Computed values

* Zn6S5Se in P3m1: PBE+D3(BJ) calculated widest gap near the Fermi level 1.567 eV, calculated gap between filled and empty levels 1.567 eV
* ordered Hf₀.₅Zr₀.₅GeO₄ in I4̄: HSE06@PBE calculated widest gap near the Fermi level 6.102 eV, calculated gap between filled and empty levels 6.102 eV
* ordered Hg₀.₅Zn₀.₅Se₀.₅Te₀.₅ in P3m1: r2SCAN+rVV10 calculated widest gap near the Fermi level 0.427 eV, calculated gap between filled and empty levels 0.000 eV
* wurtzite InP in P63mc: DFT (PBE) calculated widest gap near the Fermi level 0.533 eV, calculated gap between filled and empty levels 0.533 eV; vs experiment: InP (P63mc): band gap = 1.42 eV (nanostructure, 300 K, photoluminescence)
* ordered Zr₀.₅Ti₀.₅S₂ in P3̄m1, Br-on-S substitution (next to 3 Zr), sublattice concentration 1/16: r2SCAN+rVV10 calculated widest gap near the Fermi level 0.345 eV, calculated gap between filled and empty levels 0.000 eV
* ordered Mg₀.₅Zn₀.₅O in P3m1, biaxially strained by -1.5% in the (0001) plane: HSE06@PBE calculated widest gap near the Fermi level 3.600 eV, calculated gap between filled and empty levels 3.600 eV; vs experiment: Mg0.5Zn0.5O (alloy): band gap = 4.5 eV (film, metastable solid solution)
* C1 Mg3 Te1 in Pm3̄m: DFT (PBEsol) calculated widest gap near the Fermi level 0.720 eV, calculated gap between filled and empty levels 0.720 eV
* half-Heusler yttrium platinum bismuth: B3LYP calculated widest gap near the Fermi level 0.488 eV, calculated gap between filled and empty levels 0.488 eV
* ordered W₀.₅Mo₀.₅SSe in P3m1, neutral Mo-on-W antisite defect, 24-atom host supercell: HSE06@PBE calculated widest gap near the Fermi level 1.203 eV, calculated gap between filled and empty levels 1.203 eV; vs experiment: W0.5Mo0.5SSe (alloy, P63/mmc): optical gap = 1.74 eV (nanostructure, UV-Vis absorbance)
* Nb1 O5 V1 in Cm, Ta-on-Nb substitution, sublattice concentration 1/4: B3LYP calculated widest gap near the Fermi level 3.458 eV, calculated gap between filled and empty levels 3.458 eV
* cadmium diphosphide (CdP₂) in I4₁22, In-on-Cd substitution, sublattice concentration 1/8: DFT (PBEsol) calculated widest gap near the Fermi level 0.345 eV, calculated gap between filled and empty levels 0.000 eV; vs experiment: undoped CdP2 (P43212): band gap = 2.02 eV (single crystal, 293 K)
* rock-salt calcium monoselenide in Fm3̄m, neutral Se interstitial, 32-atom host supercell: HSE06@PBE calculated widest gap near the Fermi level 2.827 eV, calculated gap between filled and empty levels 2.827 eV; vs experiment: undoped CaSe (NaCl type, Fm-3m): band gap = 3.85 eV (single crystal, 2 K, indirect, X conduction band to Gamma valence band)
* ordered W₀.₅Mo₀.₅SeTe in P3m1, neutral Mo-on-Se antisite defect (next to 3 Mo), 24-atom host supercell: rev-vdW-DF2 calculated widest gap near the Fermi level 0.307 eV, calculated gap between filled and empty levels 0.000 eV
* Al4N3P in Pm, under +1.5% of biaxial strain in the (001) plane (on the ordered crystal's own axes): HSEsol calculated widest gap near the Fermi level 1.373 eV, calculated gap between filled and empty levels 1.373 eV
* S6 Ti2 Zr1 in P3̄m1, neutral Zr-on-Ti antisite defect, 36-atom host supercell: rSCAN calculated widest gap near the Fermi level 0.426 eV, calculated gap between filled and empty levels 0.426 eV
* Be3 Mg1 O4 in Cm, neutral Be vacancy (site 1 of 3), 32-atom host supercell: HSE06@PBE calculated widest gap near the Fermi level 4.436 eV, calculated gap between filled and empty levels 0.294 eV, net spin moment of the cell 2 μB, largest spin moment on one atom 0.311 μB